| crystal | space group | case | experimental value | method | remark | result |
|---|---|---|---|---|---|---|
| Co-Pt-Ni-Al compound CoPtNi₃Al₅ | I4mm | -3% biaxial strain in the (001) plane | - | r²SCAN | - | cell volume per atom 12 Å³ per atom |
| LuMn2Sn2 | I4/mmm | -4.5% biaxial strain in the (100) plane, other dimensions held | - | HSE06 | not the ground state; doubtful | net magnetic moment μ 0.0 μ_B/atom |
| ZrNbCAs | P-3m1 | P-3m1 order with 15% unlike pairs | - | PET-MAD-S 1.6 (machine-learned potential) | - | cell volume per atom 15 Å³ per atom |
| ordered WS₀.₅Se₀.₅Te | P3m1 | - | - | r2SCAN0 | - | calculated minimum direct energy gap 2.251 eV |
| copper niobium selenide | I4̄2m | - | - | PET-OMAD-S (machine-learned potential) | - | formation energy per atom -0.3 eV atom⁻¹ |
| Ru3Ga2B2 | Cmmm | +3.6% uniaxial strain along [001], other dimensions held | - | r²SCAN | - | nearest-neighbor distance averaged over all atoms 2.266 angstrom; d_min(Ru–first shell) 2.291 angstrom; longest center-to-vertex distance in the Ru coordination polyhedron 2.577 angstrom |
| Ta2WCo5Ni4 | Pmm2 | - | - | v2-sregTM | - | near-Fermi-level density of states (DOS, window half-width ≈ 0.4 eV) 0.605 states/eV per atom |
| Ti-Au compound Ti₃Au | Pm3̄m | on the lattice of Ti3Cu | - | MACE-MPA-0 (machine-learned potential) | - | lowest ω_opt(Γ) (< 0 if imaginary) 143.2 cm^-1 |
| Ti₂Si₂CrC₅ | P3m1 | - | - | r²SCAN | - | maximum site-projected spin moment 2.207 μ_B; median energy of optical transitions 1.802 eV |
| Hf₃Ti₂C₂N₃ | R3m | - | - | HSE06 | - | calculated bandgap 0.0 eV |
| kyanite (Al₂SiO₅) | P1̄ | - | - | PBEsol | - | effective mass of electrons 0.40 m_e |
| C7H7N5O2S | P-1 | at 6 GPa | C7H7N5O2S (P-1) at ambient pressure: volume 10.99 Å³/atom (296 K, diffraction) | r2SCAN+D3(BJ) | - | cell volume per atom 8 Å³ per atom |
| perovskite bismuth indate | Pna2₁ | -0.8% uniaxial strain along [010] | - | PET-OMAD-S (machine-learned potential) | - | strain energy 0.345 meV per atom; uniaxial stress (+ tensile, − compressive) -1.007 GPa |
| tungsten(IV) sulfide | - | isolated sheet, -1% biaxial strain in its plane | - | Stillinger-Weber (force field) | without LO-TO splitting | maximum zone-center phonon frequency (no LO-TO splitting) 486 cm^-1 |
| cesium silver fluoride CsAgF₃ | I4/mcm | - | - | PBEsol | - | near-Fermi-level density of states (DOS, window half-width ≈ 0.4 eV) 0.250 states/eV per atom |
| Np-Cu-Al compound NpCu₄Al₈ | I4/mmm | - | - | r²SCAN | - | net magnetic moment μ 0.3 μ_B/atom |